Calculated properties

At the r2SCAN level, MnGe4Te5 (I4) (remark: not the ground state) shows a volume per atom of 26.7 Å³/atom. According to PBEsol, ordered Mg2Sc3Hf0.5Zr0.5 (I4/mmm) ((001)-plane biaxial strain: -1%) has a volume per atom of 22.6 Å³/atom. At the rev-vdW-DF2 level, Sn3Pt2S10 (P-3m1) shows a volume per atom of 21.0 Å³/atom. According to PBEsol, CoNi2Sn4 (R-3m) has a volume per atom of 17.9 Å³/atom. According to SevenNet-0 (machine-learned potential), Cs2NaNbOBr5 (I4mm) has a volume per atom of 33.4 Å³/atom. According to r2SCAN, Mo3Pt5 (Pmm2) (uniaxial strain ε = +2.4% along [100]) has a volume per atom of 15.4 Å³/atom. According to PBEsol, CaLa2RhO6 (R-3) ((0001)-plane biaxial strain: -1.5%) has a volume per atom of 13.1 Å³/atom. According to PBEsol, Sr3TiFe2O9 (P4/mmm) (uniaxial strain ε = +1.6% along [110]) has a volume per atom of 11.3 Å³/atom. Experimentally, CO2 (Pa-3) at ambient pressure has a volume of 14.82 Å³/atom (150 K, diffraction). According to PET-OMat-S+D3(BJ) (machine-learned potential), CO2-III (Cmce) (at 4 GPa) has a volume per atom of 11.9 Å³/atom. At the MEAM (force field) level, Mn3Fe3Co2Ni2 (P4mm) ((001)-plane biaxial strain: -1.5%) shows a volume per atom of 11.5 Å³/atom. At the r2SCAN level, La2PdCuSi4 (Amm2) shows a volume per atom of 19.2 Å³/atom. At the PBEsol level, MnAg9Au2 (P4/mmm) shows a volume per atom of 16.5 Å³/atom. According to PBEsol, Sn3Bi6SbAs2 (C2/m) has a volume per atom of 29.1 Å³/atom. At the SG4 level, Hf2VGe2 (P4/mbm) shows a volume per atom of 16.8 Å³/atom. At the r2SCAN level, BaMgF2 (R-3m) shows a volume per atom of 23.4 Å³/atom. According to SevenNet-0 (machine-learned potential), Sr2RuZnO6 (I4/m) has a volume per atom of 12.7 Å³/atom. At the PBEsol level, Fe4Pd3Pt2 (Imm2) shows a volume per atom of 13.5 Å³/atom. At the PBEsol level, CsScZnF6 (P312) shows a volume per atom of 18.4 Å³/atom. According to rVV10, GeH3BCl5NSi (P2_1/m) has a volume per atom of 19.5 Å³/atom. At the optB86b-vdW level, LiCu3 (Pm-3m) shows a volume per atom of 11.8 Å³/atom. Experimentally, MgLa (Pm-3m) has a volume of 31.17 Å³/atom (diffraction). According to PBEsol, B2 MgLa (Pm-3m) has a volume per atom of 29.9 Å³/atom. At the r2SCAN level, BaMoSe3 (P6_3/mmc) shows a volume per atom of 26.3 Å³/atom. At the HSE06+D3 level, ScInTe3 (Cmc2_1) (uniaxial strain ε = -1.5% along [100]) shows a volume per atom of 33.1 Å³/atom. According to PBEsol, CaLi4P2 (R-3m) has a volume per atom of 16.1 Å³/atom.